Computed values

RPBE gives 2H-CuGaO2 (P6_3/mmc, No. 194) an electron effective mass of 0.46 m_e.
r2SCAN meta-GGA predicts that CoPtCu4 (R-3m) (remark: doubtful: it includes the strain energy of another functional's geometry) has a formation energy of 0.43 eV/atom.
r2SCAN meta-GGA predicts that B6N5As (Cm, No. 8) has a shear modulus (Hill average) of 266.4 GPa, a Young's modulus (Hill average) of 613.5 GPa, a Poisson's ratio (Hill average) of 0.151, a Vickers hardness (empirical estimate) of 40.23 GPa and a longitudinal speed of sound in a polycrystal of 12.58 km/s.
GGA-PBEsol gives MnCo3 (R-3m, No. 166) (biaxial ε∥ = -1.5%, (0001) plane) a theoretical band gap of 0.00 eV.
GGA-PBEsol gives Na2GeS3 (Cmc2_1, No. 36) a volume of 24.8 Å³/atom.
GGA-PBEsol predicts that AgFeF4 (Cmmm, No. 65) (uniaxial strain ∥ [100]: -1.5%) has a largest spin moment on one atom of 3.956 μB, an energy relative to the unstrained cell of 1.190 meV/atom and a uniaxial stress, positive in tension of -1.647 GPa.
PET-OMat-S (machine-learned potential) gives Co3Ni2Si10 (Immm) (remark: without LO-TO splitting) a highest zone-center phonon of 384 cm-1.
HSEsol predicts that Cd5S2Se2Te (I-4m2) (at 2 GPa) has a theoretical smallest direct gap of 1.381 eV.
HSE06@PBE predicts that Pb2SnO3 (P2_1/m, No. 11) has a theoretical smallest direct gap of 2.571 eV.
revPBE gives FeCoB2 (P2_1/m, No. 11) (uniaxially strained by +4.5% along [001], zero transverse strain) a magnetic moment of 0.29 μB/atom.
DFT-LDA gives cubic Cu3As (uniaxial strain ∥ [001]: -1.5%) a density of states within about 0.4 eV of the Fermi level of 0.245 states/eV per atom, an energy relative to the unstrained cell of 1.030 meV/atom and a uniaxial stress, positive in tension of -1.593 GPa.
Measurements on unstrained Cs2LiIrC6N6 (Fm-3m) find a volume of 19.25 Å³/atom (diffraction). GGA-PBEsol gives Cs2LiIrC6N6 (Fm-3m, No. 225) (biaxial ε∥ = +2.4%, (001) plane) a volume of 19.7 Å³/atom.
r2SCAN meta-GGA predicts that Sc4AlN5 (Immm) has a bulk modulus of 220 GPa.
GGA-PBE predicts that ZrWNi (Imma) (spins ferromagnetic) has a formation energy of -0.13 eV/atom.
GGA-PBE gives PbMgSSe (Pmm2, No. 25) a lattice constant a of 4.229 Å, a lattice constant b of 5.652 Å, a lattice constant c of 4.442 Å, a density of 5.357 g/cm³ and a mean distance to the nearest neighbour of 2.671 Å.
SevenNet-0 (machine-learned potential) gives SnWO5 (I4mm) a volume of 19.4 Å³/atom.
GGA-PBEsol gives FeGe2 (Fmmm) (+1.5% shear strain between [100] and [001]) a magnetic moment of 0.00 μB/atom.
r2SCAN meta-GGA gives BaCaW2O8 (I-4) (at 15 GPa) a change in volume of -14.02 %.
rigid-ion Morse (force field) gives Li4SiO4 (P-1, No. 2) a volume of 9.5 Å³/atom.
GGA-PBEsol predicts that La3Ti2N3O4 (I-4m2) (-1.5% uniaxial strain along [001]) has a theoretical smallest direct gap of 0.872 eV.
GGA-PBEsol gives D022 NbAl3 (remark: without LO-TO splitting) a highest zone-center phonon of 361 cm-1.
MACE-MPA-0 (machine-learned potential) predicts that Ba3SrSn4O12 (Pmm2) has a formation energy of -2.33 eV/atom.
DFT-LDA gives In2AlSb3 (C222, No. 21) (remark: doubtful: it includes the strain energy of another functional's geometry) an energy relative to the I-4m2 order of -2.397 meV/atom.
SevenNet-l3i5+D3(BJ) (machine-learned potential) predicts that Si5GeN8 (Pm, No. 6) (biaxial ε∥ = +1.5%, (001) plane) has an energy relative to the unstrained cell of 5.906 meV/atom and a mean in-plane stress, positive in tension of 5.811 GPa.